crystal, space group, case, method, remark, result, experimental value
Mg3HgSTe3, #156, -, PET-OMat-S (machine-learned potential), -, mean atomic volume 32.0 Å³ per atom, -
kesterite copper nickel tin sulfide, -, -2.25% biaxial strain in the (001) plane, PBEsol, -, net spin moment 0.00 μB/atom, -
barium strontium zirconium oxide BaSrZr2O6, #25, -1.5% uniaxial strain along [001], PBEsol, -, energy difference ΔE with respect to the unstrained lattice 2.449 meV/atom; applied uniaxial stress (σ > 0 for tension) -3.818 GPa, -
lead bismuth vanadium oxide Pb2BiVO6, #123, at 12 GPa, SevenNet-0 (machine-learned potential), not the ground state, mean atomic volume 13.4 Å³ per atom, Pb2BiVO6 (Pc) at ambient pressure: volume 16.36 Å³/atom (diffraction)
Zr3InN4, Pm-3m, -, SevenNet-l3i5 (machine-learned potential), -, bulk elastic modulus 240 GPa, -
ordered Nb0.5Ta0.5C, #123, -, PET-MAD-S 1.6 (machine-learned potential), -, mean atomic volume 11.2 Å³ per atom, -
platinum palladium nickel silicide PtPdNiSi6, #44, -, WC, doubtful: it includes the strain energy of another functional's geometry, formation energy from the elements -0.39 eV per atom, -
hcp rhenium, #194, -1.6% uniaxial strain along [1-100], EAM (force field), -, frequency of the lowest Γ-point optical mode (negative values denote imaginary frequencies) 122.9 cm⁻¹, -
ordered V3Ge0.5Si0.5, #200, +2.4% uniaxial strain along [001], AM05, -, mean atomic volume 12.9 Å³ per atom, -
TiNb2N3, Immm, -, r²SCAN, -, formation energy from the elements -1.41 eV per atom, -
TaSbO5, Pm, -, MACE-MPA-0 (machine-learned potential), doubtful, shear modulus (VRH average) 78.61 GPa; modulus of elasticity (Hill average) 206.2 GPa; Poisson's ratio (Voigt–Reuss–Hill average) 0.312; longitudinal wave velocity of the polycrystalline aggregate 6.714 km/s; polycrystalline shear wave velocity 3.511 km/s; Debye temperature (elastic) 482.5 K, -
titanium tungsten nitride TiWN, #157, +1.2% biaxial strain in the (0001) plane, r²SCAN, -, mean density of states in a window of roughly ±0.2 eV centred on EF 0.414 states/eV per atom, -
intermetallic CoAg, #187, spins alternating (10-11) planes, revPBE, doubtful: it includes the strain energy of another functional's geometry, energy relative to the ferromagnetically initialized state 218.7 meV per Co atom, -
Ga4P3Sb, Amm2, on the lattice of Ga4P3As, LDA, -, mean distance to the closest neighbouring atom 2.324 Å; mean bond length between the Sb site and its 4 nearest neighbours 2.479 Å, -
I-gold(I) bromide, -, -, optB88-vdW, -, mean atomic volume 29.0 Å³ per atom, volume 27.85 Å³/atom (diffraction)
RbH8InN4, #85, -, PET-MAD-S 1.6+D3(BJ) (machine-learned potential), -, mean atomic volume 11.5 Å³ per atom, -